Simulation summary

SnSi2Ge3 (Cc) | GFN1-xTB (tight binding) | bulk modulus: 75 GPa
TiSTe (P6<sub>3</sub>mc, hexagonal) | PBE+D3(BJ) | bulk modulus: 38 GPa
ThIr<sub>2</sub> (Fd-3m, cubic) | SevenNet-0 (machine-learned potential) | bulk modulus: 205 GPa
PbSnSSe (Pmm2, orthorhombic) | PBEsol | bulk modulus: 48 GPa
ordered Cd<sub>0.2</sub>Hg<sub>0.8</sub>S (I-4m2, tetragonal) | PBEsol | bulk modulus: 60 GPa
PtSe (Fm-3m, cubic), with the lattice vectors of PdSe | PBE | bulk modulus: 128 GPa
InAl<sub>5</sub>Sb<sub>6</sub> (Pmm2, orthorhombic) | PBEsol | bulk modulus: 52 GPa
TiSSe (P-3m1, trigonal) | r2SCAN+D3(BJ) | bulk modulus: 41 GPa
ordered MgSn<sub>0.5</sub>Si<sub>0.5</sub>O<sub>3</sub> (R3, rhombohedral) | SevenNet-0 (machine-learned potential) | bulk modulus: 158 GPa
cubic GeTe (Fm-3m) | PBEsol | bulk modulus: 56 GPa; vs observed: GeTe (R3m): bulk modulus 36.7 GPa (resonant ultrasound spectroscopy at room temperature)
Ga<sub>3</sub>P<sub>2</sub>As (P3m1, trigonal) | GFN1-xTB (tight binding) | bulk modulus: 65 GPa
LuHf2Zr (Pmm2) | PET-OMat-S (machine-learned potential) | bulk modulus: 83 GPa